Ca3Fe2MnO8 (P2_1)
functional: PBE+U
largest on-site spin moment: 4.240 μ_B

MnZn2Bi2O8 (P21/c)
functional: PBE+U
largest on-site spin moment: 3.250 μ_B

Mo4Cr2InO17 (P-3m1)
functional: r2SCAN
largest on-site spin moment: 1.800 μ_B

LiMnPO4 (lithium manganese(II) phosphate) (I-4)
functional: r2SCAN0
largest on-site spin moment: 4.589 μ_B
observed: LiMnPO4 (Pnma): ordered moment = 4.29 μB (for Mn)

NaMnO2 (sodium manganese(III) oxide) (C2/m), at the lattice parameters of NaNiO2
functional: PBE+U
largest on-site spin moment: 3.775 μ_B
observed: unstrained NaMnO2 (C2/m): ordered moment = 2.92 μB (for Mn)

RbK2Ni2F7 (I4/mmm)
functional: r2SCAN
largest on-site spin moment: 1.730 μ_B

Tl2CoF5 (Cmcm)
functional: PBE+U
largest on-site spin moment: 3.220 μ_B

Ag4MnVO6 (C2/c)
functional: PBE+U
largest on-site spin moment: 3.930 μ_B

LiV2O5 (Pmn21)
functional: r2SCAN
largest on-site spin moment: 0.930 μ_B

Mn2Co2N (Cmmm), shear strain of +1.5% between the [010] and [100] directions
functional: PBE
largest on-site spin moment: 2.450 μ_B

H2MnO2 (C2/m), +2% strain along [100], no Poisson relaxation
functional: rev-vdW-DF2
largest on-site spin moment: 4.472 μ_B
strain energy: 0.794 meV atom⁻¹
uniaxial stress (tension positive): 2.239 GPa
observed: unstrained H2MnO2 (trigonal, P-3m1): ordered moment = 4.9 μB (for Mn, 4.2 K)

EuSnN2 (P3m1)
functional: HSE06
largest on-site spin moment: 6.348 μ_B

CrOBr, sheet, on the lattice of CrOCl
functional: HSE06
largest on-site spin moment: 2.904 μ_B

LaCo9Pt2 (P4/mbm)
functional: PBE
largest on-site spin moment: 1.680 μ_B

FeNb2VO8 (Imm2)
functional: PBE+U
largest on-site spin moment: 4.290 μ_B

Mn3ZnTe4 (P-43m)
functional: r2SCAN+rVV10
largest on-site spin moment: 4.440 μ_B